Computed values

La₄PbBi (I4mm) by DFT (r2SCAN) => net magnetic moment μ 0.46 μB per atom
BaHf(BO₃)₂ (C2/c) by DFT-PBE => crystal density 5.87 g cm⁻³, energy relative to competing phases 99 meV/atom, cohesive energy Ec 6.82 eV/atom
GdCu₂Ge₂ (I4/mmm) by r²SCAN+rVV10 => crystal density 8.56 g cm⁻³, energy relative to competing phases -73 meV/atom, cohesive energy Ec 4.70 eV/atom, density of states at the Fermi level 0.23 per eV per atom
ZrBH (Cmcm) by DFT-PBE => calculated band-gap energy 0.00 eV
MgNiO₂ (Fd3̄m) by DFT (r2SCAN) => net magnetic moment μ 0.50 μB per atom
Ba₂ReTcO₆ (P4/mmm) by DFT (r2SCAN) => largest local moment 1.47 Bohr magnetons, Js 0.00 T
Al₂(BO₃)F₃ (R32) by DFT (r2SCAN) => enthalpy of formation -3.34 eV/atom
Ca4SbPO (P4/nmm) by r²SCAN+rVV10 => crystal density 3.33 g cm⁻³, energy relative to competing phases 4 meV/atom, cohesive energy Ec 4.48 eV/atom
BaRhTeF (P4/nmm) by DFT (r2SCAN) => calculated band-gap energy 0.00 eV
Lu3Y2AgAu4 (R-3m) by DFT (r2SCAN) => bulk modulus 96 GPa
Tl₅ScO₄ (C2/m) by r²SCAN+rVV10 => net magnetic moment μ 0.00 μB per atom
tantalum tetrabromide (TaBr₄) (C2/m) by DFT (r2SCAN) => r2SCAN-calculated ε_inf 4.84
lithium hexafluorophosphate (LiPF₆) (P4₂nm) by DFT (r2SCAN) => enthalpy of formation -2.95 eV/atom; vs experimental value: LiPF6 (R-3): formation enthalpy -2296 kJ/mol (298.15 K)
KIn3S4 (I422) by r²SCAN+rVV10 => mean atomic volume 24.8 A^3/atom
NiAuF₆ (P1̄) by r²SCAN+U (remark: the magnetic order is undecided) => largest local moment 1.74 Bohr magnetons, Js 0.00 T
thoria (ThO₂) (P6̄2m) by r²SCAN+rVV10 => enthalpy of formation -4.08 eV/atom; vs experimental value: ThO2 (Fm-3m): formation enthalpy -1220 kJ/mol (298 K)
NaNi(SO₄)F (C2/c) by DFT (r2SCAN) => net magnetic moment μ 0.00 μB per atom
cristobalite-like germanium diselenide (I4̄2d) by DFT (r2SCAN) => r2SCAN-calculated ε_inf 6.65
cesium sodium gadolinium chloride (Cs₂NaGdCl₆) (Fm3̄m) by DFT (r2SCAN) => calculated band-gap energy 4.37 eV
HgFeI₄ (I4̄) by r²SCAN+U+rVV10 => mean atomic volume 38.9 A^3/atom
Sr₂Ca₅Ir₃N₁₀ (P4mm) by DFT (r2SCAN) => enthalpy of formation -0.71 eV/atom
calcium hydride iodide (CaHI) (P4/nmm) by r²SCAN+rVV10 => enthalpy of formation -1.31 eV/atom
Ni₂V₄O₁₃ (C2/m) by r²SCAN+U => calculated min. direct gap 1.10 eV
RbKAu₂Te₂ (Pmma) by r²SCAN+rVV10 => crystal density 6.25 g cm⁻³, cohesive energy Ec 3.11 eV/atom
PbMg2Cl6 (P-31m) by HSEsol => calculated band-gap energy 5.12 eV
ScTaFe₂ (Fm3̄m) by r²SCAN+rVV10 => calculated band-gap energy 0.00 eV
LuIrZnGe (F4̄3m) by DFT (r2SCAN) => enthalpy of formation -0.35 eV/atom
CaBeO2 (I-42d) by DFT (r2SCAN) => bulk modulus 137 GPa
Cs₃KV₂O₆F₂ (P3̄m1) by r²SCAN+rVV10 => net magnetic moment μ 0.00 μB per atom
BaMg₂Cu₂Sn₂ (R3̄m) by DFT (r2SCAN) => calculated band-gap energy 0.00 eV
LiSiAsTe (Pca2₁) by r²SCAN+rVV10 => enthalpy of formation -0.47 eV/atom
MnTiCl4 (C2/c) by r²SCAN+U => largest local moment 4.42 Bohr magnetons, Js 0.00 T, min(E_non-FM) − EFM -69 meV per magnetic atom